[rev-vdW-DF2] hexagonal BN [P-6m2, no. 187], O substitutional on N (site 1 of 2), 1 out of 18: unit-cell parameter a = 2.511 angstrom, c-axis length = 6.406 angstrom, average distance from the dopant site to its 3 nearest neighbors = 1.498 angstrom, change in cell volume per atom = -1.075 %
[PBE] rutile-type IrO2: unit-cell parameter a = 4.529 angstrom, c-axis length = 3.180 angstrom, density = 11.42 g/cm^3, mean nearest-neighbour distance = 1.976 angstrom, smallest interatomic separation = 1.976 angstrom; vs measured: a = 4.497, c = 3.142 Å (powder X-ray diffraction), density 11.7 g/cm³ (tetragonal, 298 K)
[PBEsol] NiFe intermetallic, (101) surface slab, thickness ≈ 10 Å: unit-cell parameter a = 2.467 angstrom, cell parameter along the b axis = 4.310 angstrom, mean nearest-neighbour distance = 2.445 angstrom, vertical height h between the lowest and highest atoms = 8.048 angstrom
[PBE] cubic Ta6InSn intermetallic [Pm-3, no. 200]: unit-cell parameter a = 5.327 angstrom
[PBEsol] tetragonal Mn2Na2AsSb [P4mm, no. 99] (remark: not the ground state): unit-cell parameter a = 3.914 angstrom, c-axis length = 7.553 angstrom
[PBEsol] LaNi2Ge2 [I4/mmm]: unit-cell parameter a = 4.157 angstrom, c-axis length = 9.769 angstrom, density = 7.900 g/cm^3, mean nearest-neighbour distance = 2.533 angstrom, smallest interatomic separation = 2.365 angstrom; vs measured: a = 4.186, c = 9.904 Å (ThCr2Si2-type body-centred tetragonal, 300 K, powder XRD)
[r2SCAN] SrCu4As2 [R-3m], Lu substituting for Sr, 1 in 4: unit-cell parameter a = 4.141 angstrom, c-axis length = 23.14 angstrom, average distance from the dopant site to its 14 nearest neighbors = 3.220 angstrom, change in cell volume per atom = -3.015 %
[PBEsol] orthorhombic La2NiO4 (lanthanum nickel oxide) [Fmmm, no. 69]: unit-cell parameter a = 5.541 angstrom, cell parameter along the b axis = 5.540 angstrom, c-axis length = 12.64 angstrom, density = 6.855 g/cm^3, mean nearest-neighbour distance = 2.179 angstrom, avg. distance from Ni to its 4 NNs = 1.959 angstrom; vs measured: density 7.02 g/cm³ (powder, 298 K, from literature cell parameters, X-ray density)
[PBE] rhombohedral Ni3TeO6 [R3, no. 146], Li substitutional on Ni (site 3 of 3), 1 out of 12: unit-cell parameter a = 5.128 angstrom, c-axis length = 13.94 angstrom, average distance from the dopant site to its 6 nearest neighbors = 2.169 angstrom, change in cell volume per atom = -0.698 %
[PBE] monoclinic ScNa2CPO7 [P2_1/m, no. 11], Ge substitutional on P, 1 out of 4: unit-cell parameter a = 5.338 angstrom, cell parameter along the b axis = 6.802 angstrom, c-axis length = 9.205 angstrom, average distance from the dopant site to its 4 nearest neighbors = 1.767 angstrom, change in cell volume per atom = 0.580 %
[PBEsol] cubic KBi2 intermetallic [Fd-3m, no. 227]: unit-cell parameter a = 9.392 angstrom; vs measured: a = 9.523 Å (powder XRD of crushed flux-grown crystals)
[PBE] rhombohedral Sb2FeGaO6 [R3, no. 146], Ge substitutional on Sb (site 2 of 2), 1 out of 6: unit-cell parameter a = 5.605 angstrom, c-axis length = 14.39 angstrom, average distance from the dopant site to its 3 nearest neighbors = 1.900 angstrom, change in cell volume per atom = -2.483 %
[r2SCAN] hexagonal Na6ZnSe4 (sodium zinc selenide) [P6_3mc, no. 186]: unit-cell parameter a = 9.261 angstrom, c-axis length = 7.143 angstrom, density = 3.250 g/cm^3, mean nearest-neighbour distance = 2.695 angstrom, ⟨d_NN⟩ for Se = 2.475 angstrom; vs measured: a = 9.311 Å (300 K, powder XRD)
[PBE] Si-I, substitutional As, 1 out of 32: unit-cell parameter a = 5.469 angstrom, average distance from the dopant site to its 4 nearest neighbors = 2.443 angstrom, change in cell volume per atom = 0.032 %
[PBEsol] hexagonal YGa2 intermetallic [P6/mmm, no. 191], Li substitutional on Ga, 1 out of 16: unit-cell parameter a = 4.364 angstrom, c-axis length = 3.575 angstrom, average distance from the dopant site to its 3 nearest neighbors = 2.453 angstrom, change in cell volume per atom = -3.473 %
[rev-vdW-DF2] 1T-TiSe2: unit-cell parameter a = 3.522 angstrom, c-axis length = 6.015 angstrom, density = 5.288 g/cm^3, mean nearest-neighbour distance = 2.554 angstrom, mean interlayer d-spacing = 6.014 angstrom; vs measured: a = 3.53 Å (hexagonal), density 5.26 g/cm³ (hexagonal)
[PBE] rhombohedral ordered Cd0.6Hg0.4Te [R3m, no. 160], Ga substitutional on Cd (site 3 of 3), 16.7% Ga-doped: unit-cell parameter a = 4.729 angstrom, c-axis length = 56.70 angstrom, average distance from the dopant site to its 4 nearest neighbors = 2.770 angstrom, change in cell volume per atom = -0.335 %
[r2SCAN] rhombohedral NaNCO [R3m, no. 160], Mg substitutional on Na, 1 out of 8: unit-cell parameter a = 3.565 angstrom, c-axis length = 14.73 angstrom, average distance from the dopant site to its 6 nearest neighbors = 2.155 angstrom, change in cell volume per atom = -1.969 %
[PBE] trigonal Zn5CdS4Se2 [P3m1, no. 156], P substitutional on Se (next to 1 Cd and 3 Zn), 1 out of 6: unit-cell parameter a = 3.944 angstrom, c-axis length = 19.62 angstrom, average distance from the dopant site to its 4 nearest neighbors = 2.374 angstrom, change in cell volume per atom = -0.984 %
[PBE+D3(BJ)] Hf2TiSe6 [C2/m], In substituting for Hf, 16.7% In: unit-cell parameter a = 13.55 angstrom, cell parameter along the b axis = 3.655 angstrom, c-axis length = 8.716 angstrom, average distance from the dopant site to its 6 nearest neighbors = 2.741 angstrom, change in cell volume per atom = 0.471 %
[PBEsol] orthorhombic HfGeSi [F222, no. 22]: unit-cell parameter a = 5.079 angstrom, density = 9.393 g/cm^3, mean nearest-neighbour distance = 2.660 angstrom, avg. distance from Hf to its 10 NNs = 2.825 angstrom
[PBE] trigonal Te [P3121] (remark: doubtful): unit-cell parameter a = 4.478 angstrom, mean nearest-neighbour distance = 2.914 angstrom, smallest interatomic separation = 2.914 angstrom; vs measured: a = 4.457, c = 5.929 Å (hexagonal (A8), 293 K)
[PBE] trigonal YScN2 (yttrium scandium nitride) [P3m1, no. 156]: unit-cell parameter a = 3.337 angstrom, c-axis length = 16.33 angstrom
[rev-vdW-DF2] hexagonal ZrSeTe [P-6m2, no. 187], Sb substitutional on Te, 12.5% Sb-doped: unit-cell parameter a = 3.742 angstrom, c-axis length = 13.47 angstrom, average distance from the dopant site to its 3 nearest neighbors = 3.042 angstrom, change in cell volume per atom = -1.658 %
[PBEsol] PbSn4Se5 [I4/mmm]: unit-cell parameter a = 4.226 angstrom, c-axis length = 29.90 angstrom
[r2SCAN] rhombohedral B2NP [R3m, no. 160]: unit-cell parameter a = 2.908 angstrom, c-axis length = 14.42 angstrom
[PBE] monoclinic BaSrPd4As4 (barium strontium palladium arsenide) [C2/m, no. 12], Zn substitutional on As (site 1 of 2), 1 out of 12: unit-cell parameter a = 11.37 angstrom, cell parameter along the b axis = 4.487 angstrom, c-axis length = 9.009 angstrom, average distance from the dopant site to its 5 nearest neighbors = 2.657 angstrom, change in cell volume per atom = 0.243 %
[r2SCAN] trigonal Zn3SeTe2 [P3m1, no. 156]: unit-cell parameter a = 4.223 angstrom, c-axis length = 10.32 angstrom, density = 5.522 g/cm^3, mean nearest-neighbour distance = 2.548 angstrom, smallest interatomic separation = 2.454 angstrom
[PBE+D3(BJ)] trigonal HfSSe [P3m1, no. 156], As substitutional on S, 1 out of 9: unit-cell parameter a = 3.653 angstrom, c-axis length = 5.880 angstrom, average distance from the dopant site to its 3 nearest neighbors = 2.653 angstrom, change in cell volume per atom = -0.939 %
[r2SCAN+D3(BJ)] kawazulite (Bi2SeTe2): unit-cell parameter a = 4.303 angstrom, c-axis length = 30.81 angstrom, density = 7.584 g/cm^3, mean nearest-neighbour distance = 3.053 angstrom, mean interlayer d-spacing = 10.27 angstrom; vs measured: a = 4.298 Å (tetradymite type), density 8.08 g/cm³ (kawazulite, calculated from X-ray cell)
[PBE] monoclinic Al2Ga3PAs4 [Cm, no. 8]: unit-cell parameter a = 20.91 angstrom, cell parameter along the b axis = 4.027 angstrom, c-axis length = 5.691 angstrom, density = 4.275 g/cm^3, mean nearest-neighbour distance = 2.445 angstrom, β (conventional cell) = 105.8 °
[PBEsol] vaesite (NiS2), Se substitutional on S, 1 out of 16: unit-cell parameter a = 5.542 angstrom, average distance from the dopant site to its 4 nearest neighbors = 2.350 angstrom, change in cell volume per atom = 1.210 %